Computed values

Compound; Symmetry; Case; Theory; Remark; Result; expt.
FeB-type ZrSi; -; -; DFT-PBEsol; -; "lattice constant a 6.942 Å; lattice constant b 3.771 Å; lattice constant c 5.275 Å; density 5.738 g/cm³; mean distance to the nearest neighbour 2.586 Å; shortest distance between two atoms 2.455 Å"; a = 6.993, b = 3.784, c = 5.3 Å (powder, Debye-Scherrer XRD, on the paper's own axes), density = 5.56 g/cm³ (B27 orthorhombic)
TiPdSi; F-43m, no. 216; -; DFT-PBE; -; calculated smallest direct gap 1.544 eV; -
PdNi2; Immm, no. 71; (010) face, 5.3 Å thin film; MEAM (force field); -; surface energy 1.82 J/m²; -
PtNiSi2; Pm, no. 6; -; DFT-PBEsol; -; density of states within about 0.4 eV of the Fermi level 0.276 states/eV per atom; -
WTiSe2Te2; P-6m2, no. 187; tellurium-site sulfur, substitution level 1/8; optB88-vdW; doubtful: it includes the strain energy of another functional's geometry; substitution energy -1.57 eV; -
Nb2AsP; Pc, no. 7; (010) face, 4.8 Å thin film; DFT-PBE; -; work function 4.60 eV; -
cubic BaF2; Fm-3m; -; DFT-PBE; -; formation energy -3.88 eV per atom; formation enthalpy = -1207.1 kJ/mol, or -4.1703 eV/atom (298 K)
Sc2CSe; R3m; neutral Sc vacancy (7-fold site), 28-atom cell, from the pure elements; DFT-PBE; -; formation energy 5.07 eV; -
SrHfZn4Sb4; P2/m, no. 10; -; r2SCAN+rVV10; -; density of states within about 0.4 eV of the Fermi level 0.325 states/eV per atom; -
PtNiGe2; Pmn2_1, no. 31; (100) face, 5.5 Å thin film; SevenNet-0 (machine-learned potential); -; surface energy 0.95 J/m²; -
Hf2ZrS6; R-3; -; DFT (LDA); -; mean electron effective mass 0.49 electron masses; -
PtAu4; R-3m, no. 166; platinum-site zinc, substitution level 1/7; DFT-PBEsol; -; "lattice constant a 2.850 Å; lattice constant c 35.22 Å; mean distance from the doped site to its 12 nearest neighbours 2.820 Å; change in volume per atom -0.089 %"; -
HfVS4; P2/m, no. 10; two-dimensional crystal, 2-layer; PBE+D3(BJ); -; work function 5.82 eV; -
Ga3P2As; Cm, no. 8; (010) face, 11.7 Å thin film; DFT-PBEsol; -; "mean distance to the nearest neighbour 2.355 Å; distance between the film's outermost nuclei 10.41 Å; shortest distance between two atoms 2.319 Å"; -
SrCo2Ge2; I4/mmm, no. 139; (101) face, 11.2 Å thin film; DFT-PBEsol; -; surface energy 1.45 J/m²; -
Ga2AlN3; P3m1, no. 156; neutral vacant aluminum site (site 1 of 2), 36-site supercell; DFT-PBE; -; "mean outward shift of the defect site's first shell of neighbours 0.293 Å; largest shift of a host atom 0.304 Å"; -
rutile (TiO2); -; (001) face, 5.8 Å thin film; DFT-PBEsol; doubtful: it includes the strain energy of another functional's geometry; surface energy 1.11 J/m²; TiO2 (rutile, P42/mnm): mean surface energy = 2.2 J/m² (calorimetry)
Li3AgCl3Br; I4mm, no. 107; (100) face, 12.9 Å thin film; HSE03; -; electron affinity 2.80 eV; -
Ta2O5; Cmmm, no. 65; (010) face, 6.5 Å thin film; DFT-PBE; -; ionization potential 5.54 eV; -
β-Sn3N4; P63/m; (0001) surface, 6.9 Å film; MACE-MPA-0 (machine-learned potential); -; surface energy 1.26 J/m²; -
alpha′-Ag3In; -; silver-site magnesium, substitution level 1/24; PET-OMAD-S (machine-learned potential); -; substitution energy -0.44 eV; -
C49 ZrSi2; -; (001) face, 5.5 Å thin film; DFT-PBEsol; -; "mean distance to the nearest neighbour 2.528 Å; distance between the film's outermost nuclei 3.809 Å; shortest distance between two atoms 2.374 Å"; -
AgP2BiSe6; -; neutral phosphorus-on-selenium antisite defect (3-fold site) in a sheet, 30-site supercell; DFT-HSE06; -; "calculated widest gap near the Fermi level 1.333 eV; calculated gap between filled and empty levels 0.680 eV; largest spin moment on one atom 0.183 μB"; -
WSn3S8; R-3m; neutral H interstitial, 24-atom cell, from the pure elements; PW91; doubtful: it includes the strain energy of another functional's geometry; formation energy -0.52 eV; -